{"formula": "RhCo3 (0001) surface", "sg": "P6_3/mmc", "case": "8.1-Å-thick slab", "xc": "DFT (r2SCAN)", "γ_surf [J/m²]": 2.1}
{"formula": "Sr4Cu4Sc3AlN4", "sg": "I4mm", "xc": "DFT (r2SCAN)", "cell volume per atom [Å³ per atom]": 19}
{"formula": "TiNb (1 1 0) surface", "sg": "P4/nmm", "case": "9.2-Å-thick slab", "xc": "DFT-PBEsol", "density of electronic states g(E) within roughly 0.2 eV on either side of the Fermi level [states/eV per atom]": 1.660}
{"formula": "Ti3W", "sg": "Cmcm", "case": "neutral vacancy on the titanium sublattice (14-fold site), cell size N_atoms = 32", "xc": "DFT (r2SCAN)", "remark": "doubtful: a label or description may not fit the structure that was computed", "mean radial displacement of the defect's first coordination shell (positive outward) [Å]": 0.012}
{"formula": "Mo4C3", "sg": "R3m", "case": "(11-20) surface, 4.5 Å film", "xc": "DFT (r2SCAN)", "γ_surf [J/m²]": 2.7}
{"formula": "Ta4VCrFe2", "sg": "P4/mmm", "xc": "PET-OMat-S (machine-learned potential)", "polycrystalline transverse sound velocity [km s⁻¹]": 2.386, "θD from the mean sound velocity [K]": 325.4}
{"formula": "RuS", "sg": "P4/nmm", "xc": "DFT (LDA)", "remark": "doubtful: it includes the strain energy of another functional's geometry", "formation energy per atom [eV/atom]": -0.5}
{"formula": "RbKZnGe", "sg": "Amm2", "case": "neutral vacancy on the zinc sublattice, cell size N_atoms = 32", "xc": "DFT (r2SCAN)", "mean radial displacement of the defect's first coordination shell (positive outward) [Å]": -1.010, "max. displacement of host atoms [Å]": 1.677}
{"formula": "Nb10CuRh", "sg": "C2/m", "xc": "DFT (r2SCAN)", "cell volume per atom [Å³ per atom]": 17}
{"formula": "auricupride (AuCu3)", "xc": "DFT (r2SCAN)", "density of electronic states g(E) within roughly 0.4 eV on either side of the Fermi level [states/eV per atom]": 0.275}
{"formula": "Ge5Si4C", "sg": "R3m", "case": "(11-20) surface, 5.7 Å film", "xc": "HISS", "calculated band gap Eg [eV]": 0.0}
{"formula": "Ca2HfPt4Ga3", "sg": "P-4m2", "case": "neutral antisite hafnium on the platinum sublattice (site 2 of 3), vs. pure elements, 30 atoms/cell", "xc": "DFT-PBEsol", "defect formation energy [eV]": 1.7}
{"formula": "Hf2ZrNbS8", "sg": "Pm", "case": "neutral vacancy on the sulfur sublattice (site 5 of 8), cell size N_atoms = 24", "xc": "TASK", "density of electronic states g(E) within roughly 0.4 eV on either side of the Fermi level [states/eV per atom]": 0.390}
{"formula": "Mg5Sc3", "sg": "I4/mmm", "xc": "DFT-PBEsol", "cell volume per atom [Å³ per atom]": 22}
{"formula": "Pb4Sn2S3Se3", "sg": "Pmm2", "case": "neutral vacancy on the selenium sublattice (site 2 of 3), vs. pure elements, 24 atoms/cell", "xc": "hybrid DFT (HSE06)", "remark": "doubtful: it includes the strain energy of another functional's geometry", "defect formation energy [eV]": 2.2}
{"formula": "ZnAlNO", "sg": "Pca21", "case": "(100) surface, 11.0 Å film", "xc": "OFR2", "ionization energy [eV]": 5.4}
{"formula": "CoFe (1 1 0) surface", "sg": "Pm-3m", "case": "7.9-Å-thick slab", "xc": "DFT-PBEsol", "density of electronic states g(E) within roughly 0.2 eV on either side of the Fermi level [states/eV per atom]": 0.701, "spin polarization near the Fermi level [%]": -56.51, "largest local spin magnetic moment μ_spin [μ_B]": 2.822}
{"formula": "In4NAs3", "sg": "P2_1", "case": "aluminum incorporated on the indium sublattice (site 2 of 4), 1 in every 16 substituted", "xc": "DFT (r2SCAN)", "calculated E_LUMO − E_HOMO [eV]": 0.000}
{"formula": "NaPoSe2", "sg": "I41/amd", "case": "(101) surface, 5.3 Å film", "xc": "DFT (LDA)", "density of electronic states g(E) within roughly 0.2 eV on either side of the Fermi level [states/eV per atom]": 0.418}
{"formula": "V3Mo3Sn2", "sg": "R32", "case": "neutral antisite molybdenum on the tin sublattice, vs. pure elements, 32 atoms/cell", "xc": "hybrid DFT (HSE06)", "remark": "doubtful: it includes the strain energy of another functional's geometry", "defect formation energy [eV]": 0.7}
{"formula": "MnC2O6", "sg": "R-3", "case": "sheet, 2 layers", "xc": "PBEsol+DMFT", "largest persistent d-electron local moment in the paramagnet [μ_B]": 2.978, "highest instantaneous on-site magnetic moment of the d electrons [μ_B]": 3.173}
{"formula": "Eu3B2O6", "sg": "R-3c", "xc": "DFT (r2SCAN)", "largest local spin magnetic moment μ_spin [μ_B]": 6.803}
{"formula": "Li2Al2SeS3", "sg": "C2", "xc": "DFT-PBEsol", "cell volume per atom [Å³ per atom]": 21}
{"formula": "AgBiOSe (1 0 1) surface", "sg": "P4/nmm", "case": "7.3-Å-thick slab", "observed": "bulk AgBiOSe (P4/nmm): band gap = 0.95 eV (powder, diffuse reflectance)", "xc": "hybrid DFT (HSE06)", "calculated band gap Eg [eV]": 1.0}
{"formula": "Nb2CN", "sg": "P3m1", "case": "neutral vacancy on the niobium sublattice (site 2 of 4), vs. pure elements, 32 atoms/cell", "xc": "mBEEF", "remark": "doubtful: it includes the strain energy of another functional's geometry", "defect formation energy [eV]": 2.6}
{"formula": "rhabdophane-type LaPO4", "observed": "LaPO4 (P21/c): optical gap = 8.0 eV (host exciton creation energy near 10 K)", "xc": "HISS", "calculated largest Eg near the Fermi energy [eV]": 7.911, "calculated E_LUMO − E_HOMO [eV]": 7.911}
{"formula": "LaRh2Pt3", "sg": "Cmmm", "xc": "HSE12s", "calculated band gap Eg [eV]": 0.0}
{"formula": "AuCd2GaO4", "sg": "Aem2", "xc": "TPSS", "calculated band gap Eg [eV]": 0.0}
{"formula": "VPt12Pd3", "sg": "P4/mmm", "xc": "DFT-PBEsol", "formation energy per atom [eV/atom]": -0.2}
{"formula": "FePt8", "case": "(100)-oriented film, ~8 Å thick ({110} of the parent cubic lattice), outermost Pt replaced by Cu", "xc": "hybrid DFT (HSE06)", "work function Φ [eV]": 4.6}
{"formula": "Fe2Co3", "sg": "P3m1", "xc": "PBEsol+DMFT", "largest persistent d-electron local moment in the paramagnet [μ_B]": 1.180, "highest instantaneous on-site magnetic moment of the d electrons [μ_B]": 2.144}
{"formula": "Pt3S2Se2Te2 (0 1 0) surface", "sg": "Cm", "case": "3.8-Å-thick slab", "xc": "DFT-PBEsol", "ionization energy [eV]": 5.2}